Compound, Symmetry, System, Method, Remark, Result, experiment
rock salt ScBi, "Fm-3m, #225", -, PW91, -, volume 27.3 Å³/atom, -
HfSSe, -, isolated sheet, PET-OMat-S (machine-learned potential), -, lowest optical phonon at the zone centre (negative if imaginary) 90.56 cm⁻¹, -
Hg4SSeTe2, "P4/mmm, #123", -, SevenNet-l3i5 (machine-learned potential), -, volume 26.4 Å³/atom, -
PtIr3Sn4, "R3, #146", -, PET-OMat-S (machine-learned potential), -, volume 18.7 Å³/atom, -
coloradoite (HgTe), -, -, Stillinger-Weber (force field), without LO-TO splitting, highest zone-center phonon frequency 171 cm-1, "HgTe (zinc blende, F-43m): highest zone-centre phonon 116 cm⁻¹ (film, 1.5 K, resonant Raman scattering)"
zinc blende CdTe, "F-43m, #216", -, PBE+D3(BJ), -, bulk modulus 40 GPa, "bulk modulus 42 GPa (zincblende, powder, high-pressure XRD)"
CaH4HgO4, -, isolated sheet, optB88-vdW, -, ionization energy 4.68 eV, -
SnSi3CGe3, Cm, +1.5% biaxial strain in the (010) plane, LDA, -, density of states within about 0.2 eV of the Fermi level 0.194 states/eV per atom, -
MoTiSe3Te, -, sheet, PBEsol, doubtful, work function 4.65 eV, -
Li2PdAl, "F-43m, #216", -, revPBE, -, formation energy -0.51 eV/atom, -
Al4P3As, Amm2, -, PBE, -, formation energy -0.59 eV/atom, -
Li5Cl4Br, "I4/mmm, #139", -, PBE, -, mean electron effective mass 0.39 m_e, -
In5AlAs6, "P-4m2, #115", constrained to the In5AlP6 lattice, HSE06, -, calculated smallest direct gap 1.467 eV, -
ScCdSi, "P-6m2, #187", -, LDA, -, formation energy -0.38 eV/atom, -
Li4ZrTiSi2O10, "P4mm, #99", -, PW91+U, -, mean electron effective mass 1.93 m_e, -
Bi8Se3P, "P3m1, #156", -, r²SCAN+D3(BJ), -, formation energy -0.06 eV/atom, -